Calculated properties

| Crystal | Symmetry | Theory | Remark | Result | experiment |
|---|---|---|---|---|---|
| La3Si2 | No. 127 | HSE06 | - | a 7.945 Å; cell parameter along the c axis 4.464 Å | a = 7.87, c = 4.5 Å |
| gallium(III) nitride | - | optB86b-vdW | - | a 3.202 Å; cell parameter along the c axis 5.221 Å | a = 3.19, c = 5.189 Å (wurtzite, 298 K) |
| β-SnAg8Se6 | - | BLYP | it relaxed far from the starting structure | a 8.135 Å; b lattice parameter 8.249 Å; cell parameter along the c axis 12.064 Å | a = 11.07 Å (β', 298 K, on the paper's own axes) |
| B11 TiAu | P4/nmm | B3LYP | - | a 3.334 Å; cell parameter along the c axis 6.279 Å | a = 3.33 Å (TiCu type (B11), room-temperature phase) |
| KB6 | Pm-3m | r²SCAN | - | a 4.214 Å | a = 4.232 Å (CaB6 type, 300 K, X-ray diffraction) |
| GdRh2 | Fd-3m | rVV10 | - | a 7.630 Å | a = 7.514 Å (C15 Cu2Mg type) |
| tetragonal Pb2CsBr5 | - | r2SCAN+D4 | - | a 8.491 Å; cell parameter along the c axis 15.263 Å | a = 8.476, c = 15.197 Å (powder XRD) |
| calcium iodide | No. 164 | r2SCAN+D3 | - | a 4.475 Å; cell parameter along the c axis 7.000 Å | a = 4.48 Å (CdI2 type) |
| rock-salt RbI | Fm-3m | HSE06 | - | a 7.449 Å | a = 7.32 Å (rocksalt) |
| potassium hydroxide | No. 14 | HSE06+D3 | - | a 5.513 Å; b lattice parameter 3.900 Å; cell parameter along the c axis 7.759 Å; ∠(a, c) 110.79 deg | a = 5.947 Å (77 K, neutron powder diffraction, on the paper's own axes) |
| Nowotny–Juza lithium zinc nitride | - | r2SCANh | - | a 4.853 Å | a = 4.877 Å (fluorite type) |
| spinel CoCr2O4 | Fd-3m | RPBE | - | a 8.443 Å | a = 8.333 Å (cubic normal spinel, 300 K, powder XRD) |
| chalcopyrite cadmium tin arsenide | No. 122 | BLYP | - | a 6.346 Å; cell parameter along the c axis 12.464 Å | a = 6.092 Å (chalcopyrite, X-ray diffraction) |
| tetraindium tritelluride | No. 58 | optB86b-vdW | - | a 12.862 Å; b lattice parameter 15.652 Å; cell parameter along the c axis 4.497 Å | a = 12.749 Å (single crystal, single-crystal X-ray diffraction, on the paper's own axes) |
| MgCu2SiS4 | No. 31 | PBEsol | - | a 7.527 Å; b lattice parameter 6.349 Å; cell parameter along the c axis 6.133 Å | a = 7.563, b = 6.448, c = 6.179 Å (single crystal, single-crystal X-ray diffraction, on the paper's own axes) |
| caesium metavanadate | No. 57 | vdW-DF-cx | - | a 5.402 Å; b lattice parameter 12.147 Å; cell parameter along the c axis 5.792 Å | a = 5.393, b = 12.249, c = 5.786 Å (diffraction, on the paper's own axes) |
| TbPO4 | I41/amd | PBEsol | - | a 6.917 Å; cell parameter along the c axis 6.023 Å | a = 6.931, c = 6.061 Å (diffraction) |
| CsCl-type MgLa | - | r2SCAN+rVV10 | - | a 3.962 Å | a = 3.96 Å (CsCl type, 298 K) |
| neodymium tetraboride | No. 127 | optB88-vdW | - | a 7.238 Å; cell parameter along the c axis 4.125 Å | a = 7.22, c = 4.102 Å |
| alpha-magnesium metal | - | r2SCAN+D4 | - | a 3.175 Å; cell parameter along the c axis 5.147 Å | a = 3.21, c = 5.21 Å (cph) |
| ICl | P21/c | PBE | it relaxed far from the starting structure | a 12.322 Å; b lattice parameter 5.791 Å; cell parameter along the c axis 11.910 Å; ∠(a, c) 110.43 deg | - |
| Cs2CuNbSe4 | Fddd | HSEsol | - | a 5.745 Å; b lattice parameter 14.543 Å; cell parameter along the c axis 25.330 Å | a = 5.804, b = 14.486, c = 25.418 Å (293 K, X-ray diffraction, on the paper's own axes) |
| CaSi2B2O8 | Pnma | B3LYP | - | a 8.140 Å; b lattice parameter 7.779 Å; cell parameter along the c axis 8.828 Å | a = 8.038, b = 8.752, c = 7.73 Å (danburite (orthorhombic Pnam), 300 K, Pnam setting, X-ray diffraction, on the paper's own axes) |
| stannite Cu2CdSnSe4 | I-42m | PBE | - | a 5.918 Å; cell parameter along the c axis 11.610 Å | a = 5.832 Å (tetragonal) |